DFT results

ordered SnS0.5Se0.5Te (P2) by r²SCAN => optical transition energy (median) 2.196 eV
FeCuBi2O6 (R3) by HLE17 (remark: not the ground state) => largest atomic spin magnetic moment 3.376 μ_B
AsSb2Te4 (R-3m) by r²SCAN+SOC (remark: doubtful: it includes the strain energy of another functional's geometry) => enthalpy of formation 0.01 eV/atom
LiO2Cl (Cmcm) by HSE06+D3(BJ) => cell volume per atom 13.4 Å3/atom; vs measured: LiO2Cl (P42/ncm): volume = 14.35 Å³/atom (293 K, diffraction)
V2MnAl (P4_2/mmc) by GGA-PBEsol => cell volume per atom 12.5 Å3/atom
Sr3Zr2O7 (I4/mmm) by vdW-DF2 (remark: doubtful: it includes the strain energy of another functional's geometry) => enthalpy of formation -3.57 eV/atom
ordered Si0.5Sn0.5 (P-3m1) by HSE => cell volume per atom 27.0 Å3/atom
ScInS3 (Cmc2_1) by DFT-LDA => calculated lowest direct band-gap energy E_dir 1.528 eV
Fr2SnH6 (P-3m1) by HSE => enthalpy of formation 0.00 eV/atom
YAl2GaN4 (Cmmm) by GGA-PBEsol (remark: doubtful) => CBM effective mass 0.33 mₑ
FeZn12 (Im-3) by PET-OMat-S (machine-learned potential) => compression modulus 72 GPa
Y2VNiO6 (R-3) by GGA-PBEsol (remark: doubtful) => calculated band gap E_g 0.00 eV